Computed values

| Compound | Symmetry | Case | Method | Remark | Result | observed |
|---|---|---|---|---|---|---|
| W₂B₃ | #44 | neutral vacant W site (10-fold site), 25-atom cell | rev-vdW-DF2 | - | DOS near E_F (about ±0.4 eV) 0.243 states/eV per atom | - |
| (010) In₃NAsSb surface | #8 | 4.1 Å film | HSE06 | - | computed energy gap 2.24 eV | - |
| Sr4Ca2SnGeTe8 | C2/m | - | PET-OMat-S (machine-learned potential) | - | formation energy per atom -1.30 eV/atom | - |
| (110) ZnMgSr₂ surface | #123 | 8.2 Å film | HSE06 | - | work function φ 2.66 eV | - |
| Ag5Sn | R32 | - | rev-vdW-DF2 | - | computed energy gap 0.00 eV | - |
| Cu₅Pt₃ | #65 | Zn atom occupying a Cu lattice site (site 1 of 3), 1 in 20 | HSE06 | - | energy of substitution -0.92 eV | - |
| Ti₂Hf₃N₅ | #139 | Sn atom occupying a Hf lattice site (site 2 of 2), 1 in 15 | HSE06 | doubtful: it includes the strain energy of another functional's geometry | energy of substitution 6.64 eV | - |
| Cd₆MgSeTe₆ | #160 | Zn atom occupying a Cd lattice site (site 4 of 6), 5.56% Zn | PBE0 | doubtful: differences from other cells or methods may come from unequal k-meshes, smearings or other settings | computed maximum bandgap in the neighbourhood of the Fermi energy 2.237 eV; computed HOMO-LUMO gap 2.237 eV | - |
| CaB₂C₂ | #140 | Na atom occupying a Ca lattice site, 1 in 8 | HSE06 | doubtful: it includes the strain energy of another functional's geometry | energy of substitution 3.02 eV | - |
| Ta₅HfC₆ | #123 | neutral vacant C site (site 2 of 4), 48-atom cell, from the pure elements | BEEF-vdW | doubtful: it includes the strain energy of another functional's geometry | energy of formation 0.80 eV | - |
| Te | P212121 | (010) surface, 17.0 Å film | TASK | doubtful | computed min. direct gap 0.938 eV | bulk Te (P3121): band gap = 0.33 eV |
| InCdTlBr₆ | - | thin (11-20)-oriented layer, about 10 Å thick | HISS+SOC | - | E_vac − E_CBM 3.76 eV | - |
| Pb₂NaO₆I | #14 | - | HSE12 | - | computed maximum bandgap in the neighbourhood of the Fermi energy 4.814 eV; computed HOMO-LUMO gap 4.814 eV | - |
| Cu₃MoSe₄ | #215 | P atom occupying a Se lattice site, 1 in 16 | r²SCAN | - | DOS near E_F (about ±0.4 eV) 0.623 states/eV per atom | - |
| In4PAs2Sb | I-42m | (100) surface, 6.1 Å film | LDA | doubtful: it includes the strain energy of another functional's geometry | surface energy 0.71 J/m2 | - |
| InAuCa | #62 | - | r²SCAN+rVV10 | - | DOS near E_F (about ±0.4 eV) 0.415 states/eV per atom | - |
| (110) Au₂Ni surface | #139 | 4.0 Å film | HSE06 | - | net spin moment 0.36 μB per atom | - |
| (100) CuAg₂SbTe₄ surface | #121 | 6.2 Å film | PBEsol | - | surface energy 0.38 J/m2 | - |
| Mg5ZnGa6 | Immm | In substituting for Mg (site 1 of 3), 1 in 15 | GAM | - | DOS near E_F (about ±0.4 eV) 0.367 states/eV per atom | - |
| W₂VSi₆ | #139 | - | PET-MAD-S 1.6 (machine-learned potential) | - | C44 209.2 GPa; VRH Poisson's ratio 0.153; longitudinal sound speed in the polycrystalline material 7.308 km s⁻¹; v_t (polycrystal) 4.678 km s⁻¹; elastic Debye temperature θ_D 650.8 K | - |
| (11-20) Cd₂MgS₂Te surface | #156 | 4.2 Å film | PBEsol | - | E_vac − E_CBM 3.51 eV | - |
| AlScLu₂O₆ | #146 | Pb atom occupying a Sc lattice site, 1 in 4 | r²SCAN | - | energy of substitution 8.07 eV | - |
| MnBaS₂O₈ | #148 | - | LDA+U | - | largest single-site spin moment (m_max) 4.666 μB | - |
| In₄Au₃ | #12 | - | HSE06 | - | DOS near E_F (about ±0.4 eV) 0.314 states/eV per atom | - |